{"compound": "Ag5Au2Zn5", "space_group": "C2/m", "method": "DFT-r2SCAN", "imaginary part of the dielectric constant due to interband transitions at 0.5 eV": 84, "imaginary part of the dielectric constant due to interband transitions at 0.75 eV": 41, "imaginary part of the dielectric constant due to interband transitions at 1 eV": 28, "imaginary part of the dielectric constant due to interband transitions at 1.25 eV": 19, "imaginary part of the dielectric constant due to interband transitions at 1.5 eV": 11, "imaginary part of the dielectric constant due to interband transitions at 2 eV": 6.4}
{"compound": "Na4ScPa3Se8", "space_group": "R-3m", "method": "r2SCAN+rVV10", "formation energy relative to the convex hull [meV/atom]": 28, "cohesive energy of the solid [eV per atom]": 4.76, "theoretical density [g/cm3]": 6.10, "heat of formation with spin-orbit effects included [eV per atom]": -1.573}
{"compound": "Rh2PtB2", "space_group": "Cc", "method": "DFT-r2SCAN", "Re εr at 633 nm wavelength": 0.18, "dielectric loss factor ε″ at 633 nm wavelength": 15}
{"compound": "C18H20N4O4", "space_group": "P1", "method": "r2SCAN+rVV10", "V/N [A^3/atom]": 8.7, "experimental value": "volume = 9.30 Å³/atom (100 K, diffraction)"}
{"compound": "La6AsSe5", "space_group": "C2/m", "method": "r2SCAN+rVV10", "density of states at the Fermi level [per eV per atom]": 0.54}
{"compound": "EuNbF6", "space_group": "R-3m", "method": "DFT-HSE06", "computed energy band gap [eV]": 1.15}
{"compound": "Ti2IrGa", "space_group": "Cmmm", "method": "DFT-r2SCAN", "11 component of the elastic stiffness tensor in Voigt notation [GPa]": 272, "12 component of the elastic stiffness tensor in Voigt notation [GPa]": 151, "13 component of the elastic stiffness tensor in Voigt notation [GPa]": 95.7, "22 component of the elastic stiffness tensor in Voigt notation [GPa]": 264, "23 component of the elastic stiffness tensor in Voigt notation [GPa]": 137, "33 component of the elastic stiffness tensor in Voigt notation [GPa]": 319}
{"compound": "ZrTi4", "space_group": "I4/m", "method": "DFT-r2SCAN", "N_4d(EF) of Zr in states/(eV·Zr atom)": 0.85, "N_3d(EF) of Ti in states/(eV·Ti atom)": 1.07}
{"compound": "LaY5Mg4", "space_group": "P4/mmm", "method": "DFT-r2SCAN", "magnetic moment [Bohr magnetons per atom]": 0.05}
{"compound": "BaIrGe2", "space_group": "Cmcm", "method": "DFT-r2SCAN", "per-atom electron population of the occupied Ge(4p) states": 3.0, "band center ε_4p − EF of occupied Ge states [eV]": -2.87}
{"compound": "Ca2CuAu3Sn4", "space_group": "P-4m2", "method": "DFT-r2SCAN", "total DOS at the Fermi energy calculated with SOC [per eV per atom]": 0.36}
{"compound": "LuY3O6", "space_group": "C2", "method": "DFT-r2SCAN", "44 component of the elastic stiffness tensor in Voigt notation [GPa]": 76.6, "55 component of the elastic stiffness tensor in Voigt notation [GPa]": 57.1, "66 component of the elastic stiffness tensor in Voigt notation [GPa]": 76.6, "15 component of the elastic stiffness tensor in Voigt notation [GPa]": 0.2, "25 component of the elastic stiffness tensor in Voigt notation [GPa]": 0.0, "35 component of the elastic stiffness tensor in Voigt notation [GPa]": 0.2}
{"compound": "Th2(BO4)(PO4)", "space_group": "P2_1/c", "method": "DFT-r2SCAN", "V/N [A^3/atom]": 11.3, "experimental value": "volume = 11.22 Å³/atom (diffraction)"}
{"compound": "SrEuTiO4", "space_group": "I4mm", "method": "DFT-HSE06", "computed lowest direct bandgap [eV]": 0.78}
{"compound": "La2Pd6BAs", "space_group": "R-3m", "method": "DFT-r2SCAN", "Re εr at 633 nm wavelength": 1.2, "dielectric loss factor ε″ at 633 nm wavelength": 19}
{"compound": "K2NpPu2S6", "space_group": "C2/m", "method": "r2SCAN+rVV10", "V/N [A^3/atom]": 28.8}
{"compound": "Sr2ZnGaN", "space_group": "P21/m", "method": "DFT-r2SCAN", "principal EFG component Vzz at the Zn site [×10²¹ V/m²]": -14.4, "Zn-site field-gradient asymmetry parameter": 0.51, "magnitude of e²qQ/h at the Zn site [MHz]": 42.4, "frequency of the uppermost Zn NQR line [MHz]": 12.2, "principal EFG component Vzz at the Ga site [×10²¹ V/m²]": -11.3, "Ga-site field-gradient asymmetry parameter": 0.19}
{"compound": "RhPdCuZn", "space_group": "F-43m", "method": "DFT-r2SCAN", "V/N [A^3/atom]": 13.3}
{"compound": "Na4Au2BiSb", "space_group": "Amm2", "method": "r2SCAN+rVV10", "distance between the nearest gold and antimony atoms [Å]": 2.68, "distance between the nearest gold and bismuth atoms [Å]": 2.76, "distance between the nearest sodium and antimony atoms [Å]": 3.14, "distance between the nearest sodium and bismuth atoms [Å]": 3.15}
{"compound": "CaRu2", "space_group": "P6_3/mmc", "method": "DFT-r2SCAN", "E_f [eV per atom]": 0.07}
{"compound": "NiSnF4", "space_group": "C2/c", "method": "r2SCAN+U", "effective mass of electrons [m_0]": 1.20}
{"compound": "Cu2SbSe3", "space_group": "C2/m", "method": "r2SCAN+rVV10", "E_f [eV per atom]": -0.14}
{"compound": "PuAl2", "space_group": "Fd-3m", "method": "DFT-r2SCAN", "Re εr at 633 nm wavelength": -1.1, "dielectric loss factor ε″ at 633 nm wavelength": 21}
{"compound": "La12Co5Zn", "space_group": "Immm", "method": "DFT-r2SCAN", "per-atom electron population of the occupied Zn(3d) states": 10, "band center ε_3d − EF of occupied Zn states [eV]": -6.90}